1. Nb2WMoS8 in #8, 2D slab, 1 layer: PBE+D3(BJ) work function Φ 5.9 eV
2. MgSnAs2(11-20) in #160, 4.3 Å film: MACE-MPA-0 (machine-learned potential) surface energy per unit area 0.4 J m-2
3. ordered Sn0.25Si0.75 in #160, Si_Sn⁰ center, 28-atom cell, Si-rich: rSCAN (remark: doubtful: it includes the strain energy of another functional's geometry) formation energy E_f 0.2 eV
4. BiSb5Te6 in #156, Se_Te center (site 1 of 6), 1 in 18: HSE06@PBE (remark: doubtful: the step to a band edge, which was taken from another method's bands, may not hold here) theoretical HOMO-LUMO energy gap ΔE_HL 0.092 eV
5. NiCdSn2 in #164: PET-OMat-S (machine-learned potential) bulk modulus B 64 GPa
6. TaN in P-3m1, O substituting for N, under -1.5% of biaxial strain in the (0001) plane, 1 in 18: GGA-PBEsol unit cell dimension a 2.849 Å, length of lattice vector c 5.917 Å, ⟨d_NN⟩ (dopant site, 6-fold coordination) 2.244 Å, relative change in mean atomic volume 0.318 %
7. berndtite (tin disulfide) in #164, 2D slab, 1 layer: HSE06@PBE theoretical bandgap 2.4 eV [measured: SnS2 (P-3m1): band gap 2.27 eV (monolayer)]
8. matlockite (PbFCl) in #129, (100) surface, 6.1 Å film: GGA-PBE surface energy per unit area 0.3 J m-2
9. tantalum diselenide, Cl_Se center in a sheet, 7.14% Cl: GGA-PBE work function Φ 5.3 eV
10. tungsten disulfide, 2D slab: GGA-PBE ionization potential (IP) 5.7 eV
11. Mo3Al8 in #12: rev-vdW-DF2 density of electronic states g(E) within roughly 0.4 eV on either side of the Fermi level 0.190 states/eV per atom
12. β-LiPb in Pm-3m, (110) surface, 22.7 Å film: GGA-PBEsol work function Φ 3.7 eV
13. auricupride (Cu3Au), (111) surface, 4.4 Å film: r²SCAN work function Φ 4.8 eV
14. SnGeSe4 in C2/m, sheet, 2 layers: optB86b-vdW electron affinity (EA) 5.7 eV
15. B3N2P in #156, C_N center (site 2 of 2), 1 in 8: MACE-MPA-0 (machine-learned potential) substitution energy 1.6 eV
16. NaCr2S4 in #10: GGA-PBE unit cell dimension a 5.891 Å, unit-cell edge length b 3.464 Å, length of lattice vector c 6.894 Å, mass per unit volume 3.013 g/cm^3, average nearest-neighbor distance 2.454 Å, β (conventional cell) 90.48 °
17. antimony selenide in #62, 2D slab, 2 layers: MACE-MPA-0+D3(BJ) (machine-learned potential) cleavage energy E_cl 0.5 J m-2
18. Ga2AlN3 in #156, N_i⁰ center, 36-atom cell: GGA-PBE largest displacement of a host atom 0.605 Å
19. In6P3AsSb2 in P3m1, neutral Sb vacancy (site 2 of 2), 36-atom cell, from the pure elements: SevenNet-0 (machine-learned potential) formation energy E_f 1.2 eV
20. YScInN3 in #156, Li_i⁰ center, 24-atom cell: GGA-PBEsol largest displacement of a host atom 0.247 Å
21. CdHgSSe(11-20) in #160, 8.5 Å film: HSE theoretical bandgap 1.9 eV
22. CoAgAl2 in P4/mmm, (110) surface, 6.0 Å film: GGA-PBEsol work function Φ 4.8 eV
23. MoGeSi in #63, W_Mo center, 8.33% W: optB88-vdW density of electronic states g(E) within roughly 0.4 eV on either side of the Fermi level 0.196 states/eV per atom
24. CdMnCl4 in #10, 2D slab, 2 layers: r2SCAN+rVV10 net spin moment 0.8 Bohr magnetons per atom
25. dichromium carbide(10-10) in #164, 4.9 Å film: GGA-PBE (remark: doubtful) density of electronic states g(E) within roughly 0.2 eV on either side of the Fermi level 1.000 states/eV per atom
26. sudburyite (palladium antimonide) in #194, (11-20) surface, 8.1 Å film: optB88-vdW theoretical bandgap 0.0 eV [measured: bulk PdSb (B8_1, P63/mmc): band gap 0 eV (a metal, no gap)]
27. orthorhombic germanium selenide, 2D slab, 3 layers: HSE theoretical minimum vertical band gap 1.420 eV [measured: GeSe (Pnma): smallest direct gap 1.52 eV (nanostructure, 4 layers, diffuse reflectance)]
28. CdHg2Zn3Se6 in Cm, (010) surface, 19.0 Å film: HSE06@PBE ionization potential (IP) 6.0 eV
29. Hf2NbTi2C5(010) in #44, 4.5 Å film: GGA-PBEsol surface energy per unit area 2.0 J m-2
30. Rb3NbO8 in #121, V_Rb⁰ center (8-fold site), 24-atom cell: GGA-PBEsol net μ_spin per cell 0.999 μ_B, maximum site-projected spin moment 0.098 μ_B
31. TiMo2NbS8 in #156, Sb_Mo center (site 2 of 2), 1 in 6: vdW-DF-cx density of electronic states g(E) within roughly 0.4 eV on either side of the Fermi level 0.409 states/eV per atom
32. RuCo2NiSi8 in P4/mmm, Au substituting for Co, 1 in 4: DFT-LDA (remark: doubtful: it includes the strain energy of another functional's geometry) substitution energy 2.0 eV